triclinic Al3GaN4 [P-1] by MS0 -> calculated max. energy gap near E_F 3.672 eV, calculated HOMO-LUMO gap 3.672 eV; vs measured: Al0.75Ga0.25N (alloy, wurtzite, P63mc): band gap = 5.25 eV (film, 300 K, deep-UV photoluminescence)
rhombohedral Al4As4CdSe [R3m], (11-20)-oriented surface, 8.1 Å thin film by N12-SX -> IP 5.76 eV
AlB2-type molybdenum diboride, substitutional niobium impurity at the molybdenum site, 5.56% Nb-doped by GGA-PBEsol -> electronic density of states near the Fermi level (within about 0.4 eV) 0.471 states/eV per atom
InGa2AlSe4 [P3m1], Pb substituting for Al (next to 1 In and 3 Se), 1 in 6 by SevenNet-0+D3(BJ) (machine-learned potential) -> substitutional energy 0.80 eV
cubic NNi2W3 [P4_132], neutral tungsten vacancy defect, 24-atom supercell, referenced to the pure elements by optPBE-vdW (remark: doubtful: it includes the strain energy of another functional's geometry) -> E_f 1.56 eV
tetragonal FeK2O4Tl [I-4] by rSCAN (remark: not the ground state) -> magnetic moment 0.62 μB per atom
tetragonal Al5Ni4Ru [P4/mmm], (110)-oriented surface, 6.2 Å thin film by GGA-PBEsol -> work function 4.81 eV
monoclinic SSiTe [P2_1/c], freestanding sheet, number of layers: 1 by vdW-DF-cx (remark: doubtful: it includes the strain energy of another functional's geometry) -> enthalpy of formation -0.27 eV per atom